First-principles data

compound	symmetry	system	functional	remark	result	experiment
Sc4CSeS2	P-1, no. 2	-2.4% biaxial strain in the (001) plane	r2SCAN	-	lattice parameter a 7.008 Å; cell length b 7.091 Å; c lattice constant 7.346 Å; calculated density 4.193 g/cc; average nearest-neighbor distance 2.435 Å; minimum first-shell coordination distance d_min of C 2.296 Å	-
K2BaMnV2O8	P-3m1, no. 164	-	r2SCAN	-	lattice parameter a 5.695 Å; c lattice constant 7.358 Å; calculated density 4.020 g/cc; average nearest-neighbor distance 1.946 Å; minimum first-shell coordination distance d_min of V 1.681 Å; longest V bond length in the first coordination shell 1.732 Å	a = 5.734, c = 7.386 Å (293 K, diffraction)
Ni-In-Sn compound Ni2InSn3	Pn-3m, no. 224	-	r2SCAN	-	lattice parameter a 6.194 Å; calculated density 8.222 g/cc; average nearest-neighbor distance 2.682 Å	-
HfTa2C	Cmmm	+2% uniaxial strain along [100]	r2SCAN	-	lattice parameter a 4.889 Å; cell length b 8.618 Å; c lattice constant 3.079 Å; calculated density 14.14 g/cc; average nearest-neighbor distance 2.213 Å; minimum first-shell coordination distance d_min of Ta 2.137 Å	-
Pt-Ga-Sn compound Pt6GaSn	Fm-3m, no. 225	at 12 GPa	r2SCAN	-	lattice parameter a 7.824 Å; calculated density 18.84 g/cc; average nearest-neighbor distance 2.766 Å; minimum first-shell coordination distance d_min of Pt 2.766 Å; longest Pt bond length in the first coordination shell 2.766 Å; volumetric change -4.475 %	-
Fe-Pt-Ni compound FePtNi14	Amm2, no. 38	-1.5% biaxial strain in the (100) plane	PBEsol	-	lattice parameter a 8.173 Å; cell length b 4.897 Å; c lattice constant 8.462 Å; calculated density 10.52 g/cc; average nearest-neighbor distance 2.431 Å; minimum first-shell coordination distance d_min of Fe 2.436 Å	-
Pb2CdSSe2	I4mm, no. 107	+1.6% biaxial strain in the (001) plane	r2SCAN	-	lattice parameter a 4.315 Å; c lattice constant 17.59 Å; calculated density 7.271 g/cc; average nearest-neighbor distance 2.770 Å; minimum first-shell coordination distance d_min of Pb 2.856 Å; longest Pb bond length in the first coordination shell 3.258 Å	-
cupric molybdate-III	-	-1% biaxial strain in the (001) plane	r2SCAN	-	lattice parameter a 4.685 Å; cell length b 4.818 Å; c lattice constant 5.914 Å; calculated density 5.625 g/cc; average nearest-neighbor distance 1.836 Å; minimum first-shell coordination distance d_min of Cu 1.923 Å	CuMoO4 (P-1): a = 4.737, b = 4.872, c = 5.864 Å (crystal structure determination, on the paper's own axes)
MgAl10O16	R3m	+0.8% uniaxial strain along [1-100]	HSE06	-	lattice parameter a 5.685 Å; c lattice constant 27.07 Å; calculated density 3.636 g/cc; average nearest-neighbor distance 1.816 Å; minimum first-shell coordination distance d_min of Al 1.748 Å; longest Al bond length in the first coordination shell 2.027 Å	-
potassium thallium oxide KTlO	C2/m, no. 12	-0.8% uniaxial strain along [100]	HSE06	-	lattice parameter a 12.95 Å; cell length b 3.646 Å; c lattice constant 6.326 Å; calculated density 6.025 g/cc; average nearest-neighbor distance 2.448 Å; minimum first-shell coordination distance d_min of O 2.327 Å	KTlO (C2/m): a = 12.87, b = 3.621, c = 6.286 Å (structure determination, on the paper's own axes)
lutetium aluminum niobium oxide Lu2AlNbO7	Cm, no. 8	+1.6% biaxial strain in the (001) plane	r2SCAN	-	lattice parameter a 6.773 Å; cell length b 9.317 Å; c lattice constant 5.115 Å; calculated density 6.106 g/cc; average nearest-neighbor distance 1.883 Å; minimum first-shell coordination distance d_min of Al 1.781 Å	-
Hf4C2AsSe	P-6m2, no. 187	-2.25% biaxial strain in the (0001) plane	r2SCAN	-	lattice parameter a 3.350 Å; c lattice constant 12.59 Å; calculated density 12.11 g/cc; average nearest-neighbor distance 2.395 Å; minimum first-shell coordination distance d_min of Se 2.743 Å; longest Se bond length in the first coordination shell 2.743 Å	-
iron gallium silicide Fe5Ga2Si	I4/mmm, no. 139	-1.5% biaxial strain in the (001) plane	PBEsol	-	lattice parameter a 3.875 Å; c lattice constant 11.48 Å; calculated density 8.606 g/cc; average nearest-neighbor distance 2.382 Å; minimum first-shell coordination distance d_min of Si 2.358 Å; longest Si bond length in the first coordination shell 2.358 Å	-
Ca2La2Pd2CuAg	Cm	at 1 GPa	r2SCAN	-	lattice parameter a 8.024 Å; cell length b 8.875 Å; c lattice constant 5.934 Å; calculated density 6.198 g/cc; average nearest-neighbor distance 2.898 Å; minimum first-shell coordination distance d_min of Ca 3.046 Å	-
C10H4Cl5NO2S	P-1, no. 2	-3% uniaxial strain along [001]	r2SCAN+D3(BJ)	-	lattice parameter a 6.755 Å; cell length b 10.66 Å; c lattice constant 10.38 Å; calculated density 1.831 g/cc; average nearest-neighbor distance 1.343 Å; minimum first-shell coordination distance d_min of S 1.733 Å	C10H4Cl5NO2S (P-1): a = 6.65, b = 10.787, c = 10.857 Å (single crystal, 293.5 K, single-crystal X-ray diffraction, on the paper's own axes)
VPt2S6	R-3	no spin	r2SCAN+rVV10	-	lattice parameter a 6.018 Å; c lattice constant 16.05 Å; calculated density 6.269 g/cc; average nearest-neighbor distance 2.378 Å	-
triiron tetraoxide (Fe3O4)	Cmcm, no. 63	at 10 GPa	r2SCAN	not the ground state	lattice parameter a 2.834 Å; cell length b 9.555 Å; c lattice constant 9.683 Å; calculated density 5.865 g/cc; average nearest-neighbor distance 2.000 Å; minimum first-shell coordination distance d_min of Fe 1.957 Å	Fe3O4 (cubic, Fd-3m) at ambient pressure: density 5180 kg/m³ (293 K)
Zr2Se3Te	C2/m, no. 12	-	HSE06+D3	-	lattice parameter a 14.60 Å; cell length b 3.835 Å; c lattice constant 13.22 Å; calculated density 5.505 g/cc; average nearest-neighbor distance 2.703 Å; β (conventional cell) 116.9 °	-
hafnium titanium palladium phosphide Hf2TiPd4P4	Pm, no. 6	-	r2SCAN	-	lattice parameter a 6.368 Å; cell length b 3.743 Å; c lattice constant 7.424 Å; calculated density 8.958 g/cc; average nearest-neighbor distance 2.449 Å; β (conventional cell) 91.12 °	-
Bi2GaSbTe6	Pm, no. 6	Pm order with 30% unlike pairs	r2SCAN+rVV10	-	lattice parameter a 7.431 Å; cell length b 4.237 Å; c lattice constant 10.60 Å; calculated density 6.991 g/cc; average nearest-neighbor distance 2.932 Å	-
Ni2Se	Cmcm	-1% uniaxial strain along [001]	r2SCAN+rVV10	-	lattice parameter a 3.530 Å; cell length b 14.55 Å; c lattice constant 3.546 Å; calculated density 7.160 g/cc; average nearest-neighbor distance 2.290 Å; minimum first-shell coordination distance d_min of Ni 2.283 Å	-
palladium nickel antimonide Pd14Ni6Sb7	R-3, no. 148	-	PBE	-	lattice parameter a 11.76 Å; c lattice constant 10.90 Å	-
Ca2LaInS4	P2/m	-	r2SCAN	-	lattice parameter a 7.132 Å; cell length b 4.159 Å; c lattice constant 7.291 Å; calculated density 3.741 g/cc; average nearest-neighbor distance 2.876 Å	-
La4Rh2Cu3Au	Cm	-	PBEsol	-	lattice parameter a 10.22 Å; cell length b 4.017 Å; c lattice constant 11.29 Å; calculated density 8.759 g/cc; average nearest-neighbor distance 2.707 Å; β (conventional cell) 110.0 °	-
NiAu3In	I4mm	at 5 GPa	r2SCAN	-	lattice parameter a 3.096 Å; c lattice constant 17.04 Å; calculated density 15.54 g/cc; average nearest-neighbor distance 2.724 Å; minimum first-shell coordination distance d_min of In 2.890 Å; longest In bond length in the first coordination shell 3.736 Å	-
Ti5In2Sn	I4/mmm	-	r2SCAN	-	lattice parameter a 4.163 Å; c lattice constant 17.06 Å; calculated density 6.602 g/cc; average nearest-neighbor distance 2.934 Å	-
Ta-Ni-Cd compound TaNi6Cd	P4/mmm, no. 123	-3% biaxial strain in the (001) plane	r2SCAN	-	lattice parameter a 3.556 Å; c lattice constant 7.570 Å; calculated density 11.20 g/cc; average nearest-neighbor distance 2.515 Å; minimum first-shell coordination distance d_min of Ni 2.515 Å; longest Ni bond length in the first coordination shell 2.649 Å	-
IrNi3Ge2Si2	Pm, no. 6	-	r2SCAN	-	lattice parameter a 5.276 Å; cell length b 3.414 Å; c lattice constant 5.891 Å; calculated density 8.916 g/cc; average nearest-neighbor distance 2.333 Å; β (conventional cell) 90.42 °	-
antimony arsenide (SbAs)	Imm2, no. 44	-	r2SCAN+D3(BJ)	-	lattice parameter a 4.001 Å; cell length b 5.821 Å; c lattice constant 4.362 Å; calculated density 6.430 g/cc; average nearest-neighbor distance 2.685 Å	SbAs (allemontite, R-3m): density 6.277 g/cm³ (X-ray cell)
BaPbCl4	P4/mmm	-	HSE06	-	lattice parameter a 5.069 Å; c lattice constant 7.194 Å; calculated density 4.370 g/cc; average nearest-neighbor distance 3.080 Å	-
Sn4SSeTe2	Cmmm, no. 65	at 4 GPa	r2SCAN	-	lattice parameter a 8.535 Å; cell length b 12.04 Å; c lattice constant 4.252 Å; calculated density 6.390 g/cc; average nearest-neighbor distance 2.982 Å; longest Sn bond length in the first coordination shell 3.078 Å	-
mercury zinc telluride HgZn2Te3	Cc, no. 9	-	HSE06	-	lattice parameter a 7.683 Å; cell length b 13.33 Å; c lattice constant 7.682 Å; calculated density 6.390 g/cc; average nearest-neighbor distance 2.686 Å; β (conventional cell) 109.4 °	-